Simulation summary

[PBE] Li5Mg3 (Cmmm): B_0 = 22 GPa
[PBEsol] fcc hafnium metal: B_0 = 109 GPa; vs measured: Hf (P63/mmc): bulk modulus = 110.4 GPa (295 K, ultrasonic interferometry)
[PBEsol] beta-cristobalite silicon dioxide (I-42d, no. 122), -3% (110) biaxial strain: B_0 = 27 GPa; vs measured: unstrained SiO2 (rutile-type (stishovite), P42/mnm): bulk modulus = 302 GPa (ultrasonic interferometry)
[PBEsol] SnGe3O8 (Immm): B_0 = 214 GPa
[PBEsol] Mg4AgAu3 (Im-3m): B_0 = 89 GPa
[PBEsol] AlB2-type TiB2 (P6/mmm): B_0 = 266 GPa; vs measured: bulk modulus = 256 GPa (hexagonal, from single-crystal elastic constants)
[PBE] rock-salt sodium hydride: B_0 = 23 GPa; vs measured: bulk modulus = 19.4 GPa (powder, high-pressure X-ray diffraction)
[PET-OMat-S (machine-learned potential)] AgCuGa (P3m1): B_0 = 91 GPa
[PBEsol] K2Te (Fm-3m): B_0 = 14 GPa
[PET-OMAD-S (machine-learned potential)] CuAl3 (Pm-3m): B_0 = 85 GPa
[PBEsol] alpha-titanium (P63/mmc, no. 194): B_0 = 118 GPa; vs measured: bulk modulus = 107.7 GPa (293 K)
[PBEsol] cubic boron nitride, P = 6 GPa: B_0 = 407 GPa; vs measured: BN (cubic, F-43m) at ambient pressure: bulk modulus = 369 GPa
[PBEsol] A15 V3Co: B_0 = 232 GPa
[PBEsol] rock-salt AgCl (Fm-3m), started as rocksalt: B_0 = 57 GPa; vs measured: bulk modulus = 44.1 GPa (298 K, adiabatic)
[PET-OMAD-S (machine-learned potential)] tetragonal ordered Ga0.5In0.5N (I-42d, no. 122): B_0 = 153 GPa
[LDA] cubic Al1 Mo1 Ru2 (Fm-3m, no. 225): B_0 = 279 GPa
[PET-OMAD-S (machine-learned potential)] tetragonal Ru2 Si2 Y1 (I4/mmm, no. 139): B_0 = 148 GPa
[PBEsol] rhombohedral calcium carbodiimide (R-3m, no. 166), -0.75% (0001) biaxial strain: B_0 = 78 GPa
[PBEsol] tetragonal ordered Ge0.5Si0.5C (P-4m2, no. 115), -0.5% [001] uniaxial strain: B_0 = 206 GPa
[PBEsol] rhombohedral Al1 C1 N1 Ti1 (R3m, no. 160): B_0 = 249 GPa
[PBE] lithium fluoride: B_0 = 69 GPa; vs measured: bulk modulus = 67 GPa (rocksalt, adiabatic)
[PBEsol] cubic Ni1 Pd1 Sc2 (Fm-3m, no. 225): B_0 = 122 GPa
[PET-OMat-S (machine-learned potential)] Ru2RhAg (P3m1): B_0 = 197 GPa
[PET-OMat-S (machine-learned potential)] GaIn2As2Sb (I-4m2): B_0 = 47 GPa
[PBEsol] tetragonal Al2 Os1 (I4/mmm, no. 139): B_0 = 202 GPa
[PBEsol] tetragonal Al1 Rh2 Zn1 (P4/mmm, no. 123): B_0 = 209 GPa
[PET-OMAD-S (machine-learned potential)] cubic ordered Sn0.625Si0.375 (P-43m, no. 215): B_0 = 51 GPa
[PBEsol] cubic Cl3 Cs1 Zn1 (Pm-3m, no. 221): B_0 = 42 GPa
[r²SCAN] rhombohedral B1 Ga1 P2 (R3m, no. 160): B_0 = 113 GPa
[PBEsol] tetragonal Al2 In1 N3 (I-4m2, no. 119): B_0 = 178 GPa
[revTPSS] rock-salt scandium monobismuthide: B_0 = 63 GPa
[SevenNet-l3i5 (machine-learned potential)] hexagonal Ge1 Mg1 Sc1 (P63/mmc, no. 194): B_0 = 71 GPa